Simulation summary

PBEsol predicts that BaPbZr2O6 (Cm) (-2.25% biaxial strain in the (100) plane) has a volume of 14.2 Å³/atom. TASK gives zinc-blende GaN a calculated band gap of 2.92 eV. Measurements on GaN (F-43m) find a band gap of 3.3 eV (zincblende, 0 K). HSEsol gives a 2D sheet of BiCl$_3$ an electron affinity of 4.13 eV. r2SCAN predicts that BaCaFeNbO$_6$ (F$\bar{4}$3m) has a net moment of 0.50 μB/atom. AM05 gives PtNi$_3$Ge$_2$Si$_2$ (Pm) (+1.2% biaxial strain in the (100) plane) a volume of 13.4 Å³/atom. rigid-ion Morse (force field) predicts that Ba$_2$ZrTiO$_6$ (P4/mmm) (+1% biaxial strain in the (100) plane) has a volume of 14.0 Å³/atom. PBEsol gives Pb$_3$Zr$_2$TiO$_9$ (Pm) a volume of 13.9 Å³/atom. RPBE+D3 predicts that GaP (-1.2% biaxial strain in the (001) plane) has a calculated band gap of 1.65 eV. In the lab, unstrained GaP (F-43m) shows a band gap of 2.2 eV (surface-barrier photoresponse). revPBE predicts that a 2D sheet of PtSe$_2$ (+1.2% biaxial strain in its plane) has an ionization energy of 5.75 eV. HSE06@PBE gives TlGaTe$_2$ (I4/mcm) (-4.5% uniaxial strain along [001]) a calculated band gap of 0.53 eV. In the lab, unstrained TlGaTe2 (I4/mcm) shows a band gap of 0.84 eV (thermal gap from electrical transport). PBEsol predicts that Cd$_4$ZnTe$_5$ (Cm) (-1.5% biaxial strain in the (001) plane, other dimensions held) has a mean distance to the nearest neighbour of 2.704 Å, a shortest distance from Zn to its first shell of neighbours of 2.602 Å and a longest distance from Zn to its first shell of neighbours of 2.634 Å. GW (G0W0 from PBE) gives rhombohedral perovskite KNbO$_3$ a calculated band gap of 3.85 eV. GFN1-xTB (tight binding) gives GaAlAs2 (P3m1) (remark: without LO-TO splitting) a top optical phonon of 321 cm-1. HSE06 gives TiWO$_5$ (Cc) a calculated smallest direct gap of 3.281 eV. LDA gives a 2D sheet of WS$_2$ a work function of 5.87 eV. RPBE gives Ge3Si2 (R3m) (remark: doubtful: it includes the strain energy of another functional's geometry) an energy of formation of 0.04 eV/atom. PBEsol predicts that a 2D sheet of HfSeTe (+1.5% biaxial strain in its plane) has a lowest optical phonon at the zone centre (negative if imaginary) of 88.24 cm⁻¹. BLYP gives LuB$_6$ (Pm$\bar{3}$m) a volume of 9.9 Å³/atom. PBE gives Ge7C (P3m1) a volume of 21.0 Å³/atom. HSE06@PBE gives In$_2$Ga$_6$Se$_5$S$_3$ (P3m1) (-1.6% uniaxial strain along [11-20]) a calculated smallest direct gap of 1.615 eV. PBE predicts that α-Ta2C (P-3m1) (+2.4% biaxial strain in the (0001) plane, other dimensions held) (remark: doubtful: it includes the strain energy of another functional's geometry) has an energy relative to the unstrained cell of 4.794 meV/atom. PBEsol predicts that defect chalcopyrite HgGa$_2$S$_4$ (+1.5% biaxial strain in the (001) plane, other dimensions held) has a mean distance to the nearest neighbour of 2.331 Å, a shortest distance from Ga to its first shell of neighbours of 2.293 Å and a longest distance from Ga to its first shell of neighbours of 2.296 Å. PET-MAD-S 1.6+D3(BJ) (machine-learned potential) predicts that HfTi$_3$O$_8$ (Cm) (-2.4% biaxial strain in the (001) plane) has a volume of 12.1 Å³/atom. HSE06@PBE predicts that Si2N2O (Cmc21) has a calculated smallest direct gap of 6.504 eV.